Formula, Symmetry, System, Functional, Remark, Result, observed
InGa4NAs4, R3m, -, DFT-PBEsol, without LO-TO splitting, highest phonon wavenumber at q = 0 (without LO–TO splitting) 561 cm^-1, -
ordered Cs0.5K0.5HI2, I422, at 1 GPa, DFT-HSE06, without LO-TO splitting, highest phonon wavenumber at q = 0 (without LO–TO splitting) 719 cm^-1, -
ordered Ga2Se1.5Te1.5, Cm, -, r2SCAN+D3(BJ), -, ΔH_f -0.39 eV per atom, -
MgIn2Se4 (magnesium indium selenide), I-42m, "+1.6% biaxial strain in the (110) plane, other dimensions held", DFT-HSE06, -, calculated lowest direct bandgap 1.906 eV; ΔE vs. the undeformed cell 3.286 meV/atom; avg. in-plane stress (+ = tension) 1.100 GPa, -
Zr3NbAl2C2, P3m1, -, PET-OMat-S (machine-learned potential), -, lowest zone-center optical phonon frequency (negative if imaginary) 68.59 cm^-1, -
ordered Cs0.5K1.5AuBi, Pm, -, DFT-PBEsol, -, Debye temperature (elastic) 103.5 K, -
RuCuGa, P4/nmm, -, DFT-r2SCAN, without LO-TO splitting, highest phonon wavenumber at q = 0 (without LO–TO splitting) 253 cm^-1, -
BaSe3 (barium triselenide), P-42_1m, -, DFT-HSE06, -, calculated energy gap 1.91 eV, "band gap 1.6 eV (powder, optical absorption edge)"
TiCo4Ge3, I4/mmm, -, SOGGA, -, net magnetization 0.32 Bohr magnetons per atom, -
RbCa2Cl5, Immm, -, r2SCAN+D3(BJ), -, ΔH_f -2.69 eV per atom, -
AgCu, Pm-3m, -, PET-OMat-S (machine-learned potential), -, elastic modulus C11 109.8 GPa; elastic modulus C12 112.5 GPa; elastic modulus C44 63.18 GPa, -
Ir3Zn, I4/mmm, -, DFT-PBEsol, -, ρ × λ (directional average) 10.15 10⁻¹⁶ Ω m²; in-plane ρ_0 × λ (⊥ c) 9.085 10⁻¹⁶ Ω m²; c-axis resistivity–mean free path product 13.25 10⁻¹⁶ Ω m²; Poisson's ratio (Hill) 0.303; polycrystalline longitudinal sound velocity 5.064 km/s; S-wave velocity of the polycrystalline material 2.690 km/s, -
magnesium metagermanate ilmenite, -, -3% uniaxial strain along [0001], HSE06+BSE, -, n(589 nm) with excitonic effects 1.908, "unstrained MgGeO3 (phase not stated): refractive index 1.741 (at 589 nm, least principal value)"
TiMo2TaSi4, Pmm2, -, LAK, doubtful: it includes the strain energy of another functional's geometry, ΔH_f -0.21 eV per atom, -
SrCaMgAsBi, Cmc2_1, -, DFT (LDA), -, atomic volume 28.5 Å³ per atom, -
Li2TlRhO4, P2/m, -, DFT-PBEsol, doubtful, average ε_∞ 7.925; isotropically averaged refractive index n(λ → ∞) 2.815, -